First-principles data

We ran DFT (r2SCAN) on CaI2 (P-3m1) and found that its computed band gap is 4.2 eV. In experiments on it, the band gap is 6.0 eV.
We ran r²SCANh on BaCuTeF (P4/nmm) (r2SCAN-optimized structure) and found that its computed band gap is 1.9 eV. Measurements on it find a band gap of 2.3 eV (298 K, bulk sample).
When Li2In2SiSe6 (Cc) (at the r2SCAN+rVV10 geometry) is calculated with HSE06 with spin-orbit coupling, the computed band gap is 2.4 eV. Experimentally, it has a band gap of 2.54 eV (powder).
When chalcopyrite ZnSnAs2 (at the r2SCAN+rVV10 geometry) is calculated with HSE06 with spin-orbit coupling, the computed band gap is 0.6 eV. Experimentally, it has a band gap of 0.73 eV (chalcopyrite, 300 K).
When CsTmZnTe3 (Cmcm) is calculated with DFT (r2SCAN) (remark: 4f levels left out), the computed band gap is 1.8 eV.
When KTaO3 (Pm-3m) (r2SCAN-optimized structure) is calculated with HSE06, changed by as much as spin-orbit coupling changes the semilocal one, the computed band gap is 3.4 eV. Measurements on it find a band gap of 3.5 eV (perovskite).
When BaCu2GeS4 (P3121) is calculated with BLYP, the computed band gap is 0.6 eV. When it is measured, the band gap is 2.49 eV (UV-vis diffuse reflectance).
When zircon-type ZrSiO4 (r2SCAN-optimized structure) is calculated with G0W0 from HSE06, the computed band gap is 7.8 eV. Experiment gives ZrSiO4 (I41/amd) a band gap of 6.5 eV (body-centred tetragonal, approximate experimental value).
When Sr(OH)2 (Pnma) is calculated with vdW-DF2, the computed band gap is 3.8 eV.
We ran B3LYP on Cs2Hg3S4 (Ibam) (on the r2SCAN+rVV10 structure) and found that its computed band gap is 3.2 eV. In experiments on it, the band gap is 2.81 eV (direct).
We ran HISS on Ba3Sr2Ti5O15 (C2/m) (r2SCAN-optimized structure) and found that its computed band gap is 4.0 eV. As measured, Ba0.6Sr0.4TiO3 (alloy, Pm-3m) has an optical gap of 3.1 eV (ceramic, UV-vis absorption).
When CsVO3 (Pbcm) is calculated with revTPSS, the computed band gap is 3.2 eV. As measured, it has an optical gap of 3.4 eV (approximate absorption edge).
We ran HSE06+D3 on 3R-CuCrO2 and found that its computed band gap is 3.3 eV. When it is measured, the band gap is 3.2 eV.
When orthorhombic perovskite SrHfO3 (Pnma) is calculated with PBE0, the computed band gap is 6.6 eV. When SrHfO3 (Pnma) is measured, the band gap is 6.1 eV (film, spectroscopic ellipsometry).
We ran HSE06 with spin-orbit coupling on scheelite-type CaMoO4 (I41/a) (on the r2SCAN structure) and found that its computed band gap is 4.9 eV. Experiment gives CaMoO4 (I41/a) a band gap of 4.76 eV (single crystal, optical absorption edge).
When kesterite Cu2ZnGeS4 (I-4) (on the r2SCAN structure) is calculated with HSE06 with spin-orbit coupling, the computed band gap is 1.9 eV. When it is measured, the band gap is 2.11 eV (10 K, optical transmission).
When Na2Ta4O11 (R-3c) is calculated with BEEF-vdW, the computed band gap is 3.5 eV. When it is measured, the band gap is 4.3 eV (powder).
We ran r²SCANh on BaZnF4 (Cmc21) and found that its computed band gap is 6.6 eV.
We ran hybrid DFT (HSE06) on CaCuP2O7 (P21/c) and found that its computed band gap is 4.3 eV.
We ran hybrid DFT (HSE06) on tetragonal AgInS2 and found that its computed band gap is 1.5 eV. In experiments on it, the band gap is 1.9 eV (chalcopyrite, direct, at unspecified low temperature, electroreflectance).
We ran DFT-PBEsol on MnPS3 (C2/m) and found that its computed band gap is 0.9 eV. Experimentally, MnPS3 (C2/m) has an optical gap of 2.94 eV (with localised transitions between d levels at lower energies, at 5 K).
When Tl3VS4 (I-43m) (at the r2SCAN+rVV10 geometry) is calculated with PBE0, the computed band gap is 3.4 eV. When it is measured, the band gap is 1.8 eV.
We ran HSE06 with spin-orbit coupling on Bi2I4O13 (P212121) (on the r2SCAN structure) and found that its computed band gap is 4.0 eV.
We ran HLE17 on α-Sb5O7I (at the r2SCAN+rVV10 geometry) and found that its computed band gap is 3.0 eV. In experiments on it, the optical gap is 3.3 eV (2MC, single crystal, 298 K, optical absorption edge).
When vacancy-ordered layered perovskite Cs3Bi2Br9 is calculated with PBE0, the computed band gap is 4.0 eV. Measurements on it find a band gap of 2.5 eV.
We ran HSEsol on tetragonal LiLuF4 and found that its computed band gap is 10.0 eV. As measured, it has a band gap of 11.0 eV (scheelite).
When yellow-phase CsSnI3 (at the r2SCAN+rVV10 geometry) is calculated with hybrid DFT (HSE06), the computed band gap is 2.7 eV.
We ran DFT (LDA) on NaGe3P3 (Pmc21) and found that its computed band gap is 0.9 eV. In experiments on NaGe3P3 (Pmc21), the band gap is 2.06 eV (powder, diffuse reflectance).
We ran r²SCAN0 on TiNiSb (F-43m) and found that its computed band gap is 0.0 eV.
When CrCl2 (Pnnm) is calculated with B3LYP, the computed band gap is 4.2 eV.
When Ba2GaSe4 (P21/c) is calculated with DFT (LDA), the computed band gap is 0.9 eV. In experiments on it, the band gap is 1.63 eV (UV/vis/NIR diffuse reflectance).
We ran r²SCANh on Ba2B6O9(OH)4 (P21) (r2SCAN-optimized structure) and found that its computed band gap is 7.0 eV.